First-principles data

Formula  Symmetry  Case  Functional  Remark  Result  expt.
B2 CoAl  -  +3% biaxial strain parallel to (111)  AM05  without LO-TO splitting  top optical phonon 358 cm⁻¹  -
NaClF  I4/mmm  -  DFT (PBEsol)  without LO-TO splitting  top optical phonon 476 cm⁻¹  -
CdZrAg  P63/mmc  -  DFT (PBEsol)  without LO-TO splitting  top optical phonon 224 cm⁻¹  -
Mg2In  I4/mmm  -  r2SCAN meta-GGA  -  energy of formation -0.08 eV per atom  -
Be1 S4 Zn3  P-43m  -  MGGAC  -  hole mass (harmonic mean over directions) 0.521 m_e  -
Ag1 Ba3 Cu2 O6  C2/m  -  r2SCAN meta-GGA  -  density 6.565 g/cm³; mean distance to the nearest neighbour 2.163 Å; lattice constant a 9.480 Å; lattice constant b 5.767 Å; lattice constant c 6.898 Å; β of the conventional cell 94.60 °  -
Ba2Ag2SeTeF2  P4mm  +3% biaxial strain in the (100) plane, other dimensions held  HSE06 hybrid DFT  -  mean distance to the nearest neighbour 2.765 Å; shortest distance from Ba to its first shell of neighbours 2.661 Å; longest distance from Ba to its first shell of neighbours 2.751 Å  -
Co4 Ge1 Si1  Imma  fixed Pd<sub>4</sub>SiGe cell  PBEsol+DMFT  -  largest lasting moment of a d shell in the paramagnet 1.339 μB; largest instantaneous moment of a d shell 1.768 μB; mass enhancement of the quasiparticles 3.148  -
Br2 Cl1 La1  Cmcm  -  DFT-LDA  -  hole mass (harmonic mean over directions) 0.704 m_e; highest zone-centre vibration of the computed cell 223.4 cm⁻¹  -
Ag3 C6 Co1 P6  P-31m  -  MGGAC  -  calculated band gap 1.96 eV  -
MgGe2HgTe4  P2/m  -  rVV10  -  density of states within about 0.2 eV of the Fermi level 0.271 states/eV per atom  -
Ti2WAl9  Fmmm  -  PET-OMat-S (machine-learned potential)  without LO-TO splitting  top optical phonon 389 cm⁻¹  -
Be1 S2 Se2 Zn3  Cmm2  -  DD-PBE0  -  calculated band gap 3.37 eV  -
Cd3 Hg1 Se1 Te3  P3m1  -  PBEsol+D3  -  volume 32.4 Å³ per atom  -
Ag1 Al1 Te2  I-42d  +1.6% biaxial strain parallel to (110)  r2SCAN+D3(BJ)  -  energy relative to the unstrained cell 3.757 meV/atom; mean in-plane stress, positive in tension 1.245 GPa  -
NaInTe2  I-42d  -  HSE06 hybrid DFT  -  volume 38.6 Å³ per atom  NaInTe2 (I4/mcm): volume 31.53 Å³/atom (diffraction)
Ca1 Mg1 O8 W2  I-4  -  DFT-LDA  -  calculated band gap 3.50 eV  -
Al1 V3 W2  P4/mmm  -  HSE06 hybrid DFT  -  calculated band gap 0.00 eV  -
Cu1 Sb1 Te1  Pnma  -  DFT (PBEsol)  -  shear modulus (Hill average) 20.28 GPa; Young's modulus (Hill average) 53.93 GPa; Poisson's ratio (Hill average) 0.330; longitudinal speed of sound in a polycrystal 3.572 km/s; transverse speed of sound in a polycrystal 1.801 km/s; elastic Debye temperature 198.7 K  -
Cl6 K1 Li1 Pd1  P312  -0.8% biaxial strain parallel to (11-20)  HSE06 hybrid DFT  -  calculated band gap 2.70 eV  -
Hg1 Mg3 Te4  Amm2  under uniaxial strain of +1% in the [001] direction  DFT (PBEsol)  -  volume 33.7 Å³ per atom  -
As2 Fe3  P-3m1  -  rMS-RPBEl  -  calculated band gap 0.00 eV  -
BaCu2Te2  I4/mmm  -  HSE06 hybrid DFT  -  density 6.624 g/cm³; mean distance to the nearest neighbour 2.862 Å; lattice constant a 4.292 Å; lattice constant c 14.14 Å; mean distance from the Cu site to its 8 nearest neighbours 2.856 Å  -
ullmannite-type IrBiSe  -  -  r2SCAN meta-GGA  without LO-TO splitting  top optical phonon 213 cm⁻¹  -